First-principles data

C40 vanadium disilicide (space group P6_422) | PBEsol | volume per atom 12.5 Å^3/atom [experiment: volume = 12.82 Å³/atom (diffraction)]